Task: estimate the WC result for In3SbP2 [I-4m2] ((110)-plane biaxial strain: -1%).
Answer: lowest optical phonon frequency at Γ (imaginary shown as negative) 35.68 cm^-1

Q: What does PBE+U give for GdRe6Sn6 [P6/mmm]?
A: The lattice parameter a is 5.539 Å and the lattice constant c is 9.400 Å.

Q: What does PBEsol give for gamma-Si3N4?
A: The volume is 8.3 Å3/atom.
When Si3N4 (P63/m) is measured, the volume is 10.39 Å³/atom (200 K, diffraction).

Q: What does LDA give for CdNiO2 [R-3m]?
A: The mean magnitude of the group velocity on the Fermi surface is 2.000 10⁵ m/s and the largest single-site spin moment (m_max) is 1.476 μB.